Relaxed structures from a DFT study of Nb on Ge's site in GeSi (F-43m)

They can include metastable forms and reference structures, such as a clean host or a free molecule. Learned potentials proposed many of the starting structures, and made any amorphous part.

A periodic cell (Ge26NbSi27, charge -1, atomic moments summing to 1.2 μB), relaxed in r2SCAN with forces of up to 0.25 eV/Å left:
54
Lattice="-8.3202 0 8.3202 0 8.3202 8.3202 -8.3202 8.3202 0" pbc="T T T"
Ge -2.628 2.632 0.004
Nb -7.734 7.649 0.573
Si -4.211 4.229 4.11
Si -6.979 7.013 4.086
Si -9.746 9.749 4.124
Ge -2.823 2.818 5.497
Ge -5.601 5.616 5.487
Ge -8.358 8.362 5.516
Ge -8.318 2.632 5.694
Si -6.944 4.199 6.891
Si -9.721 6.961 6.92
Si -4.177 6.962 6.893
Si -12.516 9.748 6.894
Si -6.95 9.727 6.921
Si -9.746 12.512 6.894
Ge -5.548 2.841 8.291
Ge -2.87 5.509 8.289
Ge -8.336 5.56 8.306
Ge -5.558 8.334 8.309
Ge -11.125 8.361 8.284
Ge -8.358 11.124 8.283
Si -6.995 12.562 9.65
Si -9.752 4.201 9.698
Si -6.941 6.944 9.699
Si -12.555 7.014 9.664
Si -9.719 9.727 9.691
Si -4.191 9.758 9.697
Si -15.308 9.873 9.652
Si -12.484 12.453 9.724
Si -9.94 15.273 9.675
Ge -11.154 5.617 11.043
Ge -5.605 11.166 11.04
Ge -8.35 2.841 11.091
Ge -5.553 5.535 11.085
Ge -8.331 8.333 11.083
Ge -2.863 8.345 11.115
Ge -13.875 8.481 11.088
Ge -11.075 11.091 11.129
Ge -8.436 13.898 11.082
Si -9.746 6.962 12.465
Si -6.944 9.755 12.453
Si -15.236 12.452 12.473
Si -12.467 15.215 12.489
Si -12.385 9.691 12.576
Si -9.659 12.404 12.568
Ge -8.35 5.505 13.767
Ge -5.519 8.342 13.773
Ge -13.832 11.09 13.885
Ge -11.076 13.828 13.885
Ge -10.94 8.358 14.023
Si -15.279 15.268 15.01
Si -12.395 12.405 15.302
Si -9.294 9.329 15.67
Ge -13.882 13.897 16.531
